First-principles data

Q: What does r2SCAN give for Sr2Rh3Pt (R-3m)?
A: The lattice constant a is 5.439 Å and the lattice constant c is 13.45 Å.

Task: estimate the r2SCAN result for the Se_{Sb} defect (next to 1 Al and 3 In) in InAlAsSb (Pm) (on 1 of 6 sublattice sites).
Answer: lattice constant a 7.503 Å, lattice constant b 4.331 Å, lattice constant c 10.59 Å, mean distance from the doped site to its 4 nearest neighbours 2.699 Å and change in volume per atom -0.442 %

Task: estimate the r²SCAN+D3(BJ) result for P substituting for As (site 1 of 3) in SbAs3Te6 (P21/m) (1 in 12).
Answer: lattice constant a 11.98 Å, lattice constant b 4.072 Å, lattice constant c 13.29 Å, mean distance from the doped site to its 6 nearest neighbours 2.788 Å and change in volume per atom -0.215 %

Measurements on GdBi2O4Cl (P4/mmm) find a = 3.876, c = 8.922 Å (powder, diffraction).
Task: estimate the PBEsol result for GdBi2O4Cl (P4/mmm).
Answer: lattice constant a 3.867 Å and lattice constant c 8.876 Å

Q: What does r2SCAN give for ScPt2Zn (P4/mmm)?
A: The lattice constant a is 3.324 Å and the lattice constant c is 5.769 Å.

Q: What does r2SCAN give for Sb substituting for In in Pd3In (Pm-3m) (1 in 8)?
A: The lattice constant a is 4.000 Å, the mean distance from the doped site to its 12 nearest neighbours is 2.820 Å and the change in volume per atom is 0.110 %.

Q: What does r2SCAN give for Sb substituting for Sn (next to 1 Ge, 1 Si and 2 Sn) in Sn3Ge3Si2 (Pm) (1 in 12)?
A: The lattice constant a is 7.330 Å, the lattice constant b is 4.210 Å, the lattice constant c is 14.02 Å, the mean distance from the doped site to its 4 nearest neighbours is 2.702 Å and the change in volume per atom is 0.444 %.

Task: estimate the r2SCAN result for Ag3BiTe4 (C2/m).
Answer: lattice constant a 11.78 Å, lattice constant b 8.536 Å and lattice constant c 4.444 Å

In experiments on Bi2Te3 (R-3m), a = 4.38, c = 30.45 Å (tetradymite, 298 K).
Q: What does r²SCAN+D3(BJ) give for rhombohedral Bi2Te3 (R-3m)?
A: The lattice constant a is 4.393 Å and the lattice constant c is 31.40 Å.

Q: What does r2SCAN give for the Si_{Al} defect in NbPd2Al (P4/mmm) (on 1 of 8 sublattice sites)?
A: The lattice constant a is 2.874 Å, the lattice constant c is 7.290 Å, the mean distance from the doped site to its 12 nearest neighbours is 2.659 Å and the change in volume per atom is -0.250 %.

Q: What does r²SCAN+rVV10 give for the Be_{Hg} defect in hexagonal mercuric oxide (16.7% Be-doped)?
A: The lattice constant a is 3.497 Å, the lattice constant c is 8.510 Å, the mean distance from the doped site to its 2 nearest neighbours is 1.460 Å and the change in volume per atom is -4.877 %.

Task: estimate the r2SCAN result for the Pb_{In} defect (site 7 of 7) in In7AlSb8 (P1) (on 1 of 14 sublattice sites).
Answer: lattice constant a 4.658 Å, lattice constant b 10.29 Å, lattice constant c 12.21 Å, mean distance from the doped site to its 4 nearest neighbours 2.975 Å and change in volume per atom 1.618 %

Q: What does r2SCAN give for a two-dimensional crystal of H2Cd2O3?
A: The lattice constant a is 3.431 Å and the height between the outermost atoms is 6.833 Å.

Q: What does r2SCAN give for the Se_{W} defect in α-tungsten trioxide (P4/nmm) (on 1 of 8 sublattice sites)?
A: The lattice constant a is 5.150 Å, the lattice constant c is 4.003 Å, the mean distance from the doped site to its 5 nearest neighbours is 1.745 Å and the change in volume per atom is -4.797 %.

Q: What does r2SCAN give for the Sc_{Ti} defect in P-Ti3AlC (on 1 of 24 sublattice sites)?
A: The lattice constant a is 4.180 Å, the mean distance from the doped site to its 2 nearest neighbours is 2.147 Å and the change in volume per atom is 0.911 %.

Q: What does r2SCAN give for a sheet of NiO2?
A: The lattice constant a is 2.773 Å and the height between the outermost atoms is 1.881 Å.

Task: estimate the PBEsol result for Pb4Se3 (C2/m).
Answer: lattice constant a 7.092 Å, lattice constant b 4.099 Å, lattice constant c 14.06 Å, density 8.786 g/cm³, mean distance to the nearest neighbour 2.994 Å and mean distance from Se to its 6 nearest neighbours 3.023 Å

In experiments on La2NiO4 (Cmce), a = 5.432, b = 12.488, c = 5.528 Å (diffraction, on the paper's own axes).
Q: What does r2SCAN give for low-temperature orthorhombic La2NiO4?
A: The lattice constant a is 5.469 Å, the lattice constant b is 12.43 Å and the lattice constant c is 5.619 Å.

Task: estimate the r2SCAN result for the P_{Se} defect (site 3 of 3) in CdZn2Se3 (Cc) (on 1 of 18 sublattice sites).
Answer: lattice constant a 7.122 Å, lattice constant b 12.32 Å, lattice constant c 7.089 Å, mean distance from the doped site to its 4 nearest neighbours 2.398 Å and change in volume per atom -0.692 %

Task: estimate the HSE06 result for the Cl_{O} defect (site 4 of 4) in Ba2ZnSi2O7 (C2/c) (on 1 of 14 sublattice sites).
Answer: lattice constant a 8.502 Å, lattice constant b 10.91 Å, lattice constant c 8.760 Å, mean distance from the doped site to its nearest neighbour 2.143 Å and change in volume per atom 6.664 %

Q: What does r2SCAN give for the Cr_{V} defect in MgV2P2O10 (C2/m) (on 1 of 6 sublattice sites)?
A: The lattice constant a is 8.850 Å, the lattice constant b is 6.351 Å, the lattice constant c is 6.327 Å, the mean distance from the doped site to its nearest neighbour is 1.637 Å and the change in volume per atom is -0.398 %.

Q: What does r2SCAN give for the Bi_{Te} defect in Fr2ZnTe2 (C2/c) (on 1 of 12 sublattice sites)?
A: The lattice constant a is 10.79 Å, the lattice constant b is 15.65 Å, the lattice constant c is 7.263 Å, the mean distance from the doped site to its 2 nearest neighbours is 2.767 Å and the change in volume per atom is 0.773 %.

Task: estimate the r2SCAN result for the Pb_{In} defect (site 2 of 3) in In3Ga4AlN8 (R3m) (on 1 of 9 sublattice sites).
Answer: lattice constant a 3.298 Å, lattice constant c 65.71 Å, mean distance from the doped site to its 4 nearest neighbours 2.212 Å and change in volume per atom 0.922 %

Q: What does PBEsol give for Sb2NiCS2 (Cm)?
A: The lattice constant a is 6.075 Å, the lattice constant b is 3.488 Å, the lattice constant c is 10.22 Å, the density is 5.801 g/cm³, the mean distance to the nearest neighbour is 2.278 Å and the mean distance from Ni to its 4 nearest neighbours is 2.157 Å.